Simulation summary

Within r2SCAN, NbN (R3m) is found to have a cell volume per atom of 10.8 Å³/atom. Experimentally, NbN (Fm-3m) has a volume of 10.50 Å³/atom (diffraction).
ordered Ga₀.₅Al₀.₅BN₂ (R3m) ((0001) in-plane biaxial strain of -1%) was studied in PBEsol, where its calculated electronic band gap equals 2.43 eV.
Within HSE06, InZnTiHf (P4mm) ((001) in-plane biaxial strain of -1.2%) is found to have an electronic DOS in a window of about ±0.2 eV centered on the Fermi energy of 0.825 states/eV per atom, an avg. Fermi velocity vF of 3.129 10⁵ m/s, a strain energy of 1.823 meV atom⁻¹ and a mean in-plane stress (negative in compression) of -0.793 GPa.
Within r2SCAN+D3(BJ)-ATM, ZrTi2CuIn2 (I4/mmm) is found to have a calculated electronic band gap of 0.00 eV.
hcp metallic silver was studied in PET-OMAD-S (machine-learned potential), where its cell volume per atom equals 16.6 Å³/atom. Experimentally, it has a volume of 17.81 Å³/atom (diffraction).
Within r2SCAN, CuTaMg₂ (I4/mmm) is found to have an electron-phonon resistivity at 300 K of 36.0 μΩ-cm.
Pb2Sn2SeS2Te (Cm) was studied in vdW-DF2, where its calculated electronic band gap equals 0.73 eV.
Fr2Cs2CuBr3 (Cmmm) was studied in r2SCAN, where its highest Γ-point phonon frequency of the simulation cell equals 78.52 cm⁻¹ and its formation energy referenced to the Cmmm phases of Fr₄CuBr₃ and Cs₄CuBr₃ equals 0.219 meV atom⁻¹.
Within PET-OMAD-S (machine-learned potential), PbGe₃Si₆ (Imm2) is found to have a modulus of rigidity (Hill average) of 33.98 GPa, a Hill Young's modulus EH of 87.90 GPa, a polycrystalline Poisson's ratio ν (Hill average) of 0.293, a longitudinal wave velocity of the polycrystalline aggregate of 5.143 km/s, a vt (polycrystal) of 2.781 km/s and a Debye temperature ΘD from the average sound velocity of 327.6 K.
Within MN15-L, infinite-layer NiLaO₂ ((100) in-plane biaxial strain of -3%) is found to have a total magnetic moment per atom of 0.16 μB per atom.
Ti3Zn2NiInAl2 (Amm2) was studied in HSE06, where its calculated electronic band gap equals 0.00 eV.
Within PET-OMat-S (machine-learned potential), CoLuSi (P4/nmm) is found to have a cell volume per atom of 16.5 Å³/atom.
Within MACE-MPA-0 (machine-learned potential), ordered Pt₄PdZn₀.₅Hg₀.₅ (I4/mmm) is found to have a lowest zone-center optical phonon frequency (negative if imaginary) of 45.21 cm⁻¹.
CuSi2P3 (Imm2) (at 6 GPa) was studied in PBE0, where its calculated lowest direct band-gap energy E_dir equals 0.895 eV.
Within LDA, Al₂RhV₅ (P4̄m2) is found to have an electronic DOS in a window of about ±0.2 eV centered on the Fermi energy of 0.813 states/eV per atom.
Within PBEsol, MnRuNiAl (F-43m) is found to have a bulk modulus B of 205 GPa.